Computed values

formula  symmetry  case  theory  remark  ΔEf [eV per atom]  measured
Sb2Ga2PAs3  Pm  -  PET-OMat-S (machine-learned potential)  -  -0.10  -
Na2NiSe2O6  R-3m  -  PBE+U  -  -1.55  -
Ta3Nb3C2N  P3  -  PBEsol  -  -0.77  -
Si3C2Ge  Cm  -  LDA  doubtful: it includes the strain energy of another functional's geometry  0.20  -
Sr2CrGaO5  Ima2  -  PBE+U  -  -2.75  -
In4C2Ge  R3m  -  rev-vdW-DF2  -  0.80  -
CrBr2  C2/m  -  PET-OMat-S (machine-learned potential)  not the ground state; doubtful: it includes the strain energy of another functional's geometry  -0.77  formation enthalpy -302.1 kJ/mol (monoclinic, 298 K)
Hg2AsI  R3m  -  LDA  -  -0.18  -
MgZn2S3  P3m1  -  PBEsol+D3  -  -1.07  -
Ni2Si  P-62m  -  MACE-MPA-0 (machine-learned potential)  -  -0.55  Ni2Si (Pnma): formation enthalpy -141 kJ/mol (thermochemical value of Oelsen and Samson-Himmelstjerna)
V2Mn3Ga3  P63/mcm  -  PBE  -  -0.02  -
PdNi2  I4/mmm  ferromagnetically ordered  PBE  -  0.03  -